Compound, Symmetry, Case, Theory, Result, measured
ordered Ga0.25Al0.75N, "Cc, #9", -, PBE0@PBE, theoretical band gap 5.18 eV, "Ga0.25Al0.75N (alloy, wurtzite, P63mc): band gap = 5.25 eV (film, 300 K, deep-UV photoluminescence)"
HgS, "P63mc, #186", started as P63mc (form 1), DFT (LDA), volume 24.2 Å³/atom, HgS (F-43m): volume = 25.05 Å³/atom (diffraction)